Simulation summary

We ran HSE06 on alpha-quartz SiO2 (+2% biaxial strain in the (0001) plane) and found that its calculated smallest direct gap is 8.005 eV. Experimentally, unstrained SiO2 (P42/mnm) has an optical gap of 8.75 eV (single crystal, 290 K, optical absorption threshold).
We ran LDA on MgYAuGa (F-43m) (+2% uniaxial strain along [110]) (remark: doubtful) and found that its density of states within about 0.2 eV of the Fermi level is 0.330 states/eV per atom and its mean Fermi velocity is 8.250 10⁵ m/s.
When trigonal IrLiRb2I6 (P-3m1) (at 4 GPa) is calculated with PBEsol, the calculated band gap is 0.99 eV.
We ran PET-OMat-S (machine-learned potential) on tetragonal InAgTe2 (P-4m2) and found that its volume is 35.0 Å³ per atom. Experimentally, InAgTe2 (I-42d) has a volume of 33.02 Å³/atom (diffraction).
When trigonal BAl3P3Sb (P3m1) is calculated with PBEsol, the elastic constant C33 is 195.4 GPa, the elastic constant C44 is 31.12 GPa, the Poisson's ratio (Hill average) is 0.334, the Vickers hardness (empirical estimate) is 4.444 GPa, the longitudinal speed of sound in a polycrystal is 6.098 km/s and the transverse speed of sound in a polycrystal is 3.042 km/s.
When CaRhNiGa2 (I-4m2) is calculated with PBEsol, the volume is 17.0 Å³ per atom.
We ran PBEsol on monoclinic CaSr2BaTe4 (P2/m) (+0.5% biaxial strain in the (100) plane) and found that its energy relative to the unstrained cell is 0.312 meV/atom and its mean in-plane stress, positive in tension is 0.274 GPa.
When tetragonal Mo2Hf2C3 (I4/mmm) is calculated with r2SCAN+SOC, the formation energy is -0.57 eV per atom.